Th6Pd5Ag3 (#146) was studied in r2SCAN meta-GGA, where its enthalpy of formation equals -0.53 eV per atom.
B2 CaHg was studied in DFT (PBEsol), where its smallest principal value of the phonon-limited resistivity tensor at room temperature equals 11.09 uOhm cm, its maximum-to-minimum directional resistivity ratio equals 1.00 and its line resistivity at 8 nm linewidth and 300 K (square cross-section) equals 17.5 uOhm cm.
Within r2SCAN+rVV10, Li2SnSiS4 (#121) is found to have an average electron effective mass of 0.41 m_e.
Within r2SCAN meta-GGA, cubic Na2WO4 is found to have a net magnetization of 0.00 μB/atom.
BaS3 (#18) was studied in r2SCAN+rVV10, where its average volume per atom equals 26.5 Å³ per atom. In experiments on it, the volume is 24.16 Å³/atom (diffraction).
Within r2SCAN+rVV10, Nd3TiAs5 (#193) (remark: 4f moments left out) is found to have a net magnetization of 0.00 μB/atom.
Sr2ZnP2 (#59) was studied in r2SCAN meta-GGA, where its enthalpy of formation equals -1.12 eV per atom.
Cs2S2 (#71) was studied in r2SCAN+rVV10, where its net magnetization equals 0.00 μB/atom.